DFT results

AgCl<sub>4</sub>Sb in C2/m, (100) plane strained biaxially by +3%, remaining dimensions unchanged by vdW-DF-cx (remark: doubtful) → hole effective mass m<sub>h</sub>* harmonically averaged over directions 2.297 m0
LiLu<sub>2</sub>Pt in Fm-3m, uniaxial [001] strain of +0.8% by DFT-LDA → density of states within about 0.2 eV of the Fermi energy 0.707 states/eV per atom, average band velocity magnitude at E<sub>F</sub> 3.144 10⁵ m/s
CdCl<sub>2</sub> in P4<sub>2</sub>/nmc by SevenNet-0+D3(BJ) (machine-learned potential) → cell volume per atom 25.0 Å³ per atom [experimental value: CdCl2 (R-3m): volume = 24.94 Å³/atom (diffraction)]
ordered Sn<sub>0.5</sub>Si<sub>0.5</sub>O<sub>2</sub> in F-43m by GGA-PBEsol → cell volume per atom 22.4 Å³ per atom
CN<sub>2</sub>Ti<sub>3</sub> in C2/m, (001)-plane biaxial strain: -2% by GGA-PBEsol → cell volume per atom 9.2 Å³ per atom
Gd2Rh9B6 in P6/mmm by PBE+U → a 5.618 angstrom, cell parameter along the c axis 8.558 angstrom
Hf<sub>3</sub>N<sub>2</sub> in R3m, (10-10)-plane biaxial strain: -0.8% by GGA-PBE → density of states within about 0.2 eV of the Fermi energy 0.590 states/eV per atom, energy relative to the unstrained structure 2.433 meV atom⁻¹, average of the two in-plane principal stresses (tension taken as positive) -3.392 GPa
Hf2Si3C5 in R3m by PET-MAD-S 1.6 (machine-learned potential) → incompressibility 173 GPa